We ran a learned potential, at 300 K with vibrations, on a structure that the potential relaxed and DFT didn't on SnAgCa [Pnma] and found that its volume at 300 K from a machine-learned potential including vibrational effects is 24.38 Å^3/atom.

When ordered LiMg₀.₅Zn₀.₅Sb [I4̄2d] is calculated with r2SCAN, averaged at 300 K, the mean hole effective mass mh* is 0.37 m_e.

We ran DFT (PBE) on PbPdCa [P6̄2m] and found that its net magnetization is 0.0 μB/atom.

We ran HSE06 hybrid DFT on Hg₂Ge₂O₅ [C2/m] and found that its calculated minimum direct energy gap is 3.92 eV, its volumetric mass density is 7.29 g/cm^3 and its energy relative to competing phases is 71 meV per atom.

We ran an independent-particle absorption spectrum (r2SCAN, shifted to HSE06's gap) on K₂TeO₃ [P3̄] and found that its ε∞ (IPA) is 2.95, its Abbe number is 29.8, its polarization-dependent absorption edge shift is 0.25 eV, its α at λ = 240 nm is 11.09 per μm and its calculated absorption onset relative to the band gap is 0.22 eV.

When SnPb₂I₂Cl₄ [R3̄m] is calculated with r2SCAN+rVV10, the wavenumber of the lowest optical phonon at the Γ point is -23 1/cm and the highest zone-centre vibrational frequency including the LO shift is 189 1/cm.

We ran r2SCAN+rVV10 on Sn₂Cs₂O₃ [Pm3̄m] and found that its electron effective mass is 1.21 m_e.

We ran r2SCAN+rVV10 on Y₂SeI₂ [P3̄m1] and found that its width of the hyperbolic energy window is 1.09 eV, its chroma C* is 12, its lightness L* is 58, its a* value is 10, its b* color value (+ yellow, − blue) is -7 and its minimum plasma energy over polarizations is 0.24 eV.

We ran HSE06 hybrid DFT on BiBa₂SbO₆ [R3̄] and found that its net magnetization is 0.0 μB/atom.

We ran r2SCAN meta-GGA on Cs2SrCdBr6 [P-3m1] and found that its volumetric mass density is 4.01 g/cm^3, its energy relative to competing phases is 22 meV per atom and its atomisation energy per atom is 3.10 eV atom⁻¹.

We ran rev-vdW-DF2 on Hg₅O₃ [C2] and found that its net magnetization is 0.0 μB/atom.

When NbZr₂CN₂ [P3m1] is calculated with DFT (PBEsol), the E_f is -1.4 eV atom⁻¹.

When Sn₂Tl₂Te₃ [C2/m] is calculated with r2SCAN+rVV10, the wavenumber of the lowest optical phonon at the Γ point is -18 1/cm and the highest zone-centre vibrational frequency including the LO shift is 150 1/cm.

When MgTi2B2O2 [R-3m] is calculated with r2SCAN+rVV10, the volumetric mass density is 4.55 g/cm^3, the energy relative to competing phases is 48 meV per atom, the atomisation energy per atom is 6.40 eV atom⁻¹ and the D(EF) is 0.23 per eV per atom.

When TaCu₃Te₄ [P4̄3m] is calculated with r2SCAN+rVV10, the conduction-band density of states effective mass is 2.35 m_e, the lightest principal electron mass is 1.00 m_e, the electron effective mass in the heaviest direction is 1.00 m_e, the vertical energy gap from the conduction band edge to the next band up is 0.52 eV, the hole density-of-states effective mass is 1.19 m_e and the minimum eigenvalue of the hole effective-mass tensor is 0.56 m_e.

We ran the Bethe-Salpeter equation (on r2SCAN's bands) on K₂TeI₂Br₄ [I4/m] and found that its total oscillator strength f_tot of the first bright exciton is 0.26 per nm³, its exciton singlet–triplet splitting is 859.5 meV, its S1 exciton binding energy (BSE) is 0.580 eV and its energy of the first bright exciton relative to the lowest singlet exciton is 0.000 meV.

We ran r2SCAN meta-GGA on SrPo₆Te₂ [P2₁] and found that its E_f is -0.4 eV atom⁻¹.

We ran r2SCAN+rVV10 on Si₂Cl₃F [Cm] and found that its net magnetization is 0.0 μB/atom.

When GaVO4 [I-4] is calculated with r2SCAN meta-GGA, the E_f is -2.3 eV atom⁻¹.

When BiKF₆ [Fm3̄m] is calculated with r2SCAN meta-GGA, the calculated energy band gap is 4.2 eV.

We ran HSE06 hybrid DFT on Ta₂LaRbO₇ [P4/mmm] and found that its calculated energy band gap is 3.9 eV. Experiment gives Ta2LaRbO7 (P4/mmm) an optical gap of 3.88 eV (roughly, at an unstated temperature, from a Tauc plot, on a powder).

When LaHCl [R3̄m] is calculated with r2SCAN+rVV10, the volume per atom is 22 Å^3/atom.

We ran PBEsol with the coupling to phonons on HgPt₂Mg₃ [P4/mmm] and found that its Sommerfeld coefficient is 4.59 mJ/(mol K²).

We ran HSE06 hybrid DFT on CaPbI4 [Pmma] and found that its calculated energy band gap is 2.4 eV.

We ran r2SCAN meta-GGA on RuMgAs [P4/nmm] and found that its net magnetization is 0.0 μB/atom.

When C15 ZrFe2 [Fd-3m] is calculated with DFT-LDA, the TDDFT absorption depth at 30.4 nm is 10.2 nm, the TDDFT absorption depth at 58.4 nm is 11.0 nm, the TDDFT reflectance at 30.4 nm is 2.64 % and the TDDFT reflectance at 58.4 nm is 8.9 %.

We ran DFT (PBEsol) on LaIr2In6Ga3 [P6/mmm] and found that its net magnetization is 0.0 μB/atom.

We ran r2SCAN meta-GGA on GaMg₂ [Pnma] and found that its net magnetization is 0.0 μB/atom.

When ZnAuNi [P4mm] is calculated with r2SCAN meta-GGA, the volume per atom is 14 Å^3/atom.

When SrGaGe [P-6m2] is calculated with r2SCAN meta-GGA, the net magnetization is 0.0 μB/atom.

When YReC [P42/mmc] is calculated with r2SCAN+rVV10, the volume per atom is 17 Å^3/atom.

When Ge₂Sb₂Te₃Se₂ [P3̄m1] is calculated with vdW-DF-cx, the net magnetization is 0.0 μB/atom.